Computed values

CaB6 (space group Pm-3m) was studied in DFT-PBEsol, where its density equals 2.476 g/cm³, its mean distance to the nearest neighbour equals 1.860 Å, its lattice constant a equals 4.129 Å and its mean distance from the Ca site to its 24 nearest neighbours equals 3.036 Å. Measurements on it find a density of 2.49 g/cm³ (298 K) and a = 4.152 Å.
VSnSe4 (space group P2/m) was studied in PBE+D3(BJ), where its density equals 6.000 g/cm³, its mean distance to the nearest neighbour equals 2.539 Å, its lattice constant a equals 5.684 Å, its lattice constant b equals 3.559 Å, its lattice constant c equals 6.646 Å and its β of the conventional cell equals 91.74 °.
Within DFT-PBEsol, Nb6CN2 (space group P312) is found to have a density of 8.302 g/cm³, a mean distance to the nearest neighbour of 2.149 Å, a lattice constant a of 5.294 Å, a lattice constant c of 4.923 Å and a mean distance from the Nb site to its 3 nearest neighbours of 2.153 Å.
HfTe2 (space group P-3m1) was studied in PBE+D3(BJ), where its density equals 8.423 g/cm³, its mean distance to the nearest neighbour equals 2.870 Å, its lattice constant a equals 3.882 Å, its lattice constant c equals 6.550 Å and its mean distance from the Hf site to its 6 nearest neighbours equals 2.870 Å. In experiments on it, a = 3.949, c = 6.651 Å (octahedral, metal-rich sample).
Within DFT-PBE, ZnCd3O4 (space group P-43m) (-1% biaxial strain in the (001) plane) is found to have a density of 6.247 g/cm³, a mean distance to the nearest neighbour of 2.086 Å, a shortest distance from O to its first shell of neighbours of 2.009 Å, a longest distance from O to its first shell of neighbours of 2.215 Å and a strain normal to the (001) plane of 1.613 %.
Al4As3 (space group R-3m) was studied in DFT-PBEsol, where its density equals 4.239 g/cm³, its mean distance to the nearest neighbour equals 2.585 Å, its lattice constant a equals 3.740 Å, its lattice constant c equals 32.27 Å and its mean distance from the Al site to its first shell of neighbours equals 2.613 Å.
Within DFT-PBEsol, ZrSi3Ge4 (space group Pmm2) is found to have a density of 4.204 g/cm³, a mean distance to the nearest neighbour of 2.434 Å, a lattice constant a of 3.914 Å, a lattice constant b of 8.060 Å, a lattice constant c of 5.835 Å and a mean distance from the Zr site to its 4 nearest neighbours of 2.640 Å.
Within DFT-PBEsol, LiAu (space group I41/amd) is found to have a density of 10.74 g/cm³, a mean distance to the nearest neighbour of 2.746 Å, a lattice constant a of 4.673 Å, a lattice constant c of 5.774 Å and a shortest distance from Au to another atom of 2.746 Å.
Within DFT-PBEsol, LaPd2Ge2 (space group I4/mmm) is found to have a density of 8.710 g/cm³, a mean distance to the nearest neighbour of 2.666 Å, a lattice constant a of 4.335 Å, a lattice constant c of 10.08 Å and a mean distance from the La site to its 16 nearest neighbours of 3.317 Å. In the lab, LaPd2Ge2 (I4/mmm) shows a = 4.338, c = 10.063 Å (CeAl2Ga2 type).
Within DFT-PBE, Zn5Sn (space group R32) is found to have a density of 6.600 g/cm³, a mean distance to the nearest neighbour of 2.675 Å, a lattice constant a of 4.605 Å, a lattice constant c of 18.32 Å and a mean distance from the Zn site to its 12 nearest neighbours of 3.030 Å.
Within DFT-PBEsol, ordered CdS0.5Se0.5 (space group P3m1) is found to have a density of 5.308 g/cm³, a mean distance to the nearest neighbour of 2.560 Å, a lattice constant a of 4.203 Å, a lattice constant c of 20.61 Å and a mean distance from the Cd site to its 4 nearest neighbours of 2.575 Å.
SnWS2Se2 (space group P3m1) was studied in r²SCAN+D3(BJ), where its density equals 6.780 g/cm³, its mean distance to the nearest neighbour equals 2.559 Å, its lattice constant a equals 3.429 Å, its lattice constant c equals 25.23 Å and its mean distance from the W site to its 6 nearest neighbours equals 2.494 Å.
SiTiN2F2 (space group Cmmm) was studied in PBE+D3(BJ), where its density equals 3.581 g/cm³, its mean distance to the nearest neighbour equals 1.898 Å, its lattice constant a equals 6.244 Å, its lattice constant c equals 2.790 Å and its mean distance from the Ti site to its 6 nearest neighbours equals 1.974 Å.
PbSi5C4Ge2 (space group P3m1) was studied in DFT-PBEsol, where its density equals 4.988 g/cm³, its mean distance to the nearest neighbour equals 1.994 Å, its lattice constant a equals 3.253 Å, its lattice constant c equals 19.64 Å and its mean distance from the Pb site to its 3 nearest neighbours equals 2.322 Å.
Within DFT-PBE, FeSbS4 (space group Cmmm) is found to have a density of 4.134 g/cm³, a mean distance to the nearest neighbour of 2.363 Å, a lattice constant a of 8.015 Å, a lattice constant b of 8.341 Å, a lattice constant c of 3.675 Å and a mean distance from the Sb site to its 6 nearest neighbours of 2.594 Å.
WTiS2Te2 (space group P-6m2) was studied in rev-vdW-DF2, where its density equals 7.073 g/cm³, its mean distance to the nearest neighbour equals 2.610 Å, its lattice constant a equals 3.304 Å, its lattice constant c equals 13.69 Å and its mean distance from the Ti site to its 6 nearest neighbours equals 2.772 Å.
Within DFT-r2SCAN, ordered GeS1.25Te0.25Se0.5 (space group Cm) is found to have a density of 4.701 g/cm³, a mean distance to the nearest neighbour of 2.459 Å, a lattice constant a of 12.08 Å, a lattice constant b of 7.196 Å, a lattice constant c of 7.172 Å and a β of the conventional cell of 123.5 °.
InBSb2 (space group R3m) (at 2 GPa) was studied in DFT-r2SCAN, where its density equals 6.439 g/cm³, its mean distance to the nearest neighbour equals 2.413 Å, its shortest distance from In to its first shell of neighbours equals 3.007 Å, its longest distance from In to its first shell of neighbours equals 3.442 Å and its change in volume equals -9.434 %.
Within DFT-PBEsol, Pd3Ru2NiSi3 (space group Pm) is found to have a density of 9.255 g/cm³, a mean distance to the nearest neighbour of 2.347 Å, a lattice constant a of 6.077 Å, a lattice constant b of 3.708 Å, a lattice constant c of 6.092 Å and a β of the conventional cell of 119.8 °.
Within PBE+D3(BJ), ordered In0.5Ga0.5S (space group P63mc) is found to have a density of 4.337 g/cm³, a mean distance to the nearest neighbour of 2.441 Å, a lattice constant a of 3.721 Å, a lattice constant c of 15.88 Å and a mean distance from the S site to its 3 nearest neighbours of 2.441 Å.
CoSnF6 (space group Fm-3m) was studied in DFT-r2SCAN, where its density equals 3.837 g/cm³, its mean distance to the nearest neighbour equals 1.973 Å, its lattice constant a equals 7.963 Å and its mean distance from the Sn site to its 6 nearest neighbours equals 1.967 Å.
Within DFT-PBE, FeSi (space group P63/mmc) (optimized from the NiAs prototype) is found to have a density of 6.030 g/cm³, a mean distance to the nearest neighbour of 2.371 Å, a lattice constant a of 2.755 Å, a lattice constant c of 7.035 Å and a shortest distance from Fe to another atom of 2.371 Å. When FeSi (P213) is measured, the density is 6.1 g/cm³.
FePSe3 (space group C2/m) was studied in rev-vdW-DF2, where its density equals 5.408 g/cm³, its mean distance to the nearest neighbour equals 2.328 Å, its lattice constant a equals 6.165 Å, its lattice constant b equals 10.72 Å, its lattice constant c equals 6.378 Å and its β of the conventional cell equals 109.4 °.
Within DFT-PBEsol, Li2IrS3 (space group C2/m) is found to have a density of 4.014 g/cm³, a mean distance to the nearest neighbour of 2.261 Å, a lattice constant a of 12.76 Å, a lattice constant b of 6.870 Å, a lattice constant c of 5.784 Å and a β of the conventional cell of 99.50 °.